Calculated properties

Y2O2Se (P-3m1, No. 164) ((0001) in-plane biaxial strain of +1.2%) was studied in r2SCAN meta-GGA, where its cell volume per atom equals 17.6 Å^3/atom.
CuNiO2 (C2/m, No. 12) was studied in r2SCAN meta-GGA (remark: doubtful), where its cell volume per atom equals 9.5 Å^3/atom.
Sr3Ca3SnS8 (R-3m, No. 166) was studied in DFT (PBEsol), where its cell volume per atom equals 25.5 Å^3/atom.
Within DFT-LDA, delafossite AgAlO2 (R-3m, No. 166) is found to have a cell volume per atom of 10.7 Å^3/atom. Experiment gives AgAlO2 (P63/mmc) a volume of 11.09 Å³/atom (diffraction).
Within DFT (PBEsol), D03 Fe3Si (-3.6% [110] uniaxial strain) is found to have a cell volume per atom of 10.4 Å^3/atom. As measured, unstrained Fe3Si (Fm-3m) has a volume of 11.34 Å³/atom (diffraction).
Within MACE-MPA-0 (machine-learned potential), Rb2LiScCl6 (Fm-3m) is found to have a cell volume per atom of 26.7 Å^3/atom.
MgLaAu2Zn2 (P-3m1, No. 164) was studied in DFT (PBEsol), where its cell volume per atom equals 19.9 Å^3/atom.
Within HSE06 hybrid DFT, ordered NaSe0.25S0.75 (P3m1, No. 156) is found to have a cell volume per atom of 23.1 Å^3/atom.
In2GaAlSb3As (P1, No. 1) was studied in PET-MAD-S 1.6 (machine-learned potential), where its cell volume per atom equals 30.2 Å^3/atom.
Within DFT-LDA, hexagonal VSi2 is found to have a cell volume per atom of 12.3 Å^3/atom. When it is measured, the volume is 12.82 Å³/atom (diffraction).
Within DFT-LDA, ordered Hg0.5Zn0.5Se (P-4m2, No. 115) (pressurized to 4.5 GPa) is found to have a cell volume per atom of 23.1 Å^3/atom.
Within r2SCAN meta-GGA, ScAlN2 (P4/nmm) is found to have a cell volume per atom of 10.0 Å^3/atom.
Within optB86b-vdW, Zr3Mg (Pmmm, No. 47) is found to have a cell volume per atom of 22.2 Å^3/atom.
Within vdW-DF3-opt2, Hf2GaSb3 (P-4m2, No. 115) (pressurized to 4.5 GPa) is found to have a cell volume per atom of 21.2 Å^3/atom.
PbSWO6 (P3, No. 143) was studied in optB88-vdW, where its cell volume per atom equals 14.5 Å^3/atom.
Within r2SCAN meta-GGA, Ga2BiSbO8 (Immm) is found to have a cell volume per atom of 11.2 Å^3/atom.